DFT results

Task: estimate the PBE result for Ce3CuGa2Al3 (P-62m).
Answer: theoretical density 6.12 g/cc, formation energy with respect to competing phases 19 meV atom⁻¹, cohesive energy E_c 4.03 eV per atom and total density of states (TDOS) at E_F 2.08 per eV per atom

Task: estimate the r²SCAN result for YbNi4B (P6/mmm, No. 191).
Answer: largest local moment 0.46 μ_B, spontaneous magnetization 0.00 T, modulus of the electron spin polarization P(E_F) 0.0 % and FM stabilisation energy against the most favourable competing order -18 meV per magnetic atom

Q: What does HSE06 give for BaCaThO4 (Cmc21)?
A: The calculated E_g is 4.58 eV.

Task: estimate the HSE06 result for Na2C2O5 (C2, No. 5).
Answer: volume 12.2 Å³ per atom

Q: What does r2SCAN+rVV10 give for Cs2GdGaSe4 (Fddd, No. 70)?
A: The calculated smallest direct gap is 2.43 eV.

Q: What does r²SCAN give for RbHgBi (P4/nmm)?
A: The volume is 37.4 Å³ per atom.

Task: estimate the the learned potential PET-MAD, at its own relaxed structure and not DFT's result for Tl2PtI5 (P-1).
Answer: V_0 (MLIP-relaxed structure) 40.91 Å³ per atom, formation energy from a machine learning potential at its own optimized geometries -0.470 eV per atom and formation energy with respect to competing phases, with relaxations and energies from the same ML interatomic potential 30 meV atom⁻¹

Q: What does r2SCAN+rVV10 give for UPuBr6 (P-6, No. 174)?
A: The theoretical density is 6.71 g/cc, the formation energy with respect to competing phases is -4 meV atom⁻¹, the cohesive energy E_c is 4.18 eV per atom and the total density of states (TDOS) at E_F is 0.91 per eV per atom.

Q: What does r2SCAN+rVV10 give for Rb4OBr2 (I4/mmm, No. 139)?
A: The calculated smallest direct gap is 0.80 eV.

Task: estimate the r2SCAN+U result for CeNb2O6 (Pnma, No. 62).
Answer: enthalpy of formation -3.28 eV per atom

Q: What does r²SCAN give for Ta3Co2Be (Fd-3m, No. 227)?
A: The calculated E_g is 0.00 eV.

Q: What does r²SCAN give for Ca2PtAu (Amm2, No. 38)?
A: The enthalpy of formation is -0.92 eV per atom.

Q: What does r²SCAN give for CaMn2N2 (Immm, No. 71)?
A: The enthalpy of formation is -0.80 eV per atom.

Task: estimate the r²SCAN result for inverse spinel magnesium ferrite (Imma, No. 74).
Answer: volume 10.4 Å³ per atom
Experimentally, MgFe2O4 (P4122) has a volume of 9.98 Å³/atom (diffraction).

Q: What does r²SCAN give for Cs2PbNiBr6 (P-6m2, No. 187)?
A: The enthalpy of formation is -1.36 eV per atom.

Q: What does r²SCAN give for Ce3PaSc2 (I41/amd, No. 141)?
A: The enthalpy of formation is 0.10 eV per atom.